Simulation summary

According to r2SCAN meta-GGA, rhombohedral Mg4Zn3O7 (space group R-3m) (+3% uniaxial strain along [1-100]) has a volume of 10 Å3/atom. In experiments on unstrained La2O3 (Ia-3), the volume is 18.62 Å³/atom (diffraction). According to PET-OMat-S+D3(BJ) (machine-learned potential), hexagonal lanthana (space group P-3m1) (-1% uniaxial strain along [0001]) has a volume of 16 Å3/atom. According to PET-OMat-S (machine-learned potential), tetragonal Mn6RuPtN2 (space group P4/mmm) has a volume of 12 Å3/atom. At the rev-vdW-DF2 level, rhombohedral GePb6C7 (space group R3m) shows a volume of 18 Å3/atom. At the PBE+D3(BJ) level, monoclinic ZrTi2SnTe8 (space group C2/m) (-0.75% uniaxial strain along [010]) shows a volume of 28 Å3/atom. According to DFT (PBE), orthorhombic PdCoGe2 (space group Pmn21) has a volume of 15 Å3/atom. At the PET-OMat-S+D3(BJ) (machine-learned potential) level, trigonal ordered In0.25Ga0.75Se (space group P3m1) shows a volume of 26 Å3/atom. According to MACE-MPA-0 (machine-learned potential), rock-salt HfC (space group Fm-3m) (+3% biaxial strain in the (110) plane) has a volume of 13 Å3/atom. At the r2SCAN meta-GGA level, monoclinic Si8C7Ge (space group Pm) (-1.2% uniaxial strain along [001]) shows a volume of 11 Å3/atom. At the DFT (PBE) level, trigonal AlBN2 (space group P3m1) (-1.2% uniaxial strain along [0001]) shows a volume of 8 Å3/atom. At the CHGNet 0.3.0 (machine-learned potential) level, GaAl5P3As3 (space group P3m1) (at 1 GPa) shows a volume of 22 Å3/atom. According to DFT (PBE), hexagonal PdPt5 (space group P-6m2) has a volume of 16 Å3/atom. According to DFT (PBE), Lu2C2O7 (space group C2/m) has a volume of 11 Å3/atom. At the r2SCAN+D3(BJ) level, trigonal ordered SnS0.5Se1.5 (space group P-3m1) (+1% biaxial strain in the (0001) plane) shows a volume of 26 Å3/atom. As measured, ThSi2 (P6/mmm) has a volume of 19.35 Å³/atom (diffraction). According to r2SCAN meta-GGA, ThSi2 (space group P6/mmm) has a volume of 20 Å3/atom. According to PBE+D3(BJ), monoclinic TaSnS4 (space group P2/m) has a volume of 21 Å3/atom. According to SevenNet-l3i5 (machine-learned potential), orthorhombic Ni3Zn3GaSb (space group Amm2) (at 12 GPa) has a volume of 13 Å3/atom. At the PET-OMat-S (machine-learned potential) level, cubic NbHg6 (space group Fm-3m) shows a volume of 24 Å3/atom. At the PBE+D3(BJ) level, trigonal ordered WSe1.5Te0.5 (space group P3m1) (P3m1 order with 20% unlike pairs) shows a volume of 21 Å3/atom. At the DFT (PBE) level, orthorhombic FeCoNi2B4 (space group Pmm2) (Pmm2 order with 20% unlike pairs) shows a volume of 8 Å3/atom. According to PET-OMat-S (machine-learned potential), cubic Ca3AsSb (space group Pm-3m) (-1.2% uniaxial strain along [110]) has a volume of 33 Å3/atom. According to PET-OMat-S (machine-learned potential), orthorhombic SnSi2O6 (space group C222) has a volume of 17 Å3/atom. According to DFT-LDA, monoclinic Ni3Sn2Sb2 (space group C2/m) (-3% uniaxial strain along [001]) has a volume of 17 Å3/atom. According to r2SCAN+rVV10, trigonal InHgB2C2 (space group P-3m1) has a volume of 13 Å3/atom.